Simulation summary

| Crystal | Symmetry | System | Functional | Result | observed |
|---|---|---|---|---|---|
| O₇Si₂SrZr | P2₁/c | - | r2SCAN | modulus of rigidity (G) 54 GPa; E-modulus 139 GPa | - |
| BGa₇N₈ | Cm | (001) slab | r2SCAN | surface energy σ 1.6 J m-2 | - |
| CoNi₂Ti | Amm2 | - | r2SCAN | theoretical density 8.13 g cm⁻³; decomposition energy (negative if stable) 33 meV atom⁻¹; E_coh per atom 5.02 eV atom⁻¹; density of states at the Fermi energy 0.40 per eV per atom | - |
| olivine-type magnesium thioaluminate | - | - | r²SCAN+rVV10 | mean atomic volume 19 Å³ per atom | volume = 19.10 Å³/atom (diffraction) |
| Ag₃Te₄Zr | P4̄3m | (211) slab | r²SCAN+rVV10 | surface energy σ 0.5 J m-2 | - |
| Cu₂O₂Sr | I4₁/amd | - | r²SCAN with spin-orbit coupling | VBM spin splitting (r2SCAN) 0.000 meV; VBM k-linear spin-splitting strength (r2SCAN+SOC) 0.00 eV Å; relative weight of the Rashba component in the r2SCAN valence-band-edge spin texture 0.00 %; spin splitting at the bottom of the conduction band with the r2SCAN meta-GGA 0.000 meV; linear-in-k spin-splitting parameter of the conduction band edge from r²SCAN 0.00 eV Å | - |
| AsRb | P2₁2₁2₁ | - | r²SCAN+rVV10 | theoretical density 3.94 g cm⁻³; decomposition energy (negative if stable) -22 meV atom⁻¹; E_coh per atom 2.52 eV atom⁻¹ | - |
| LiO₄Ti₂ spinel | - | (100) slab | RPBE | adsorption energy of atomic hydrogen at the GGA-RPBE level 0.074 eV | - |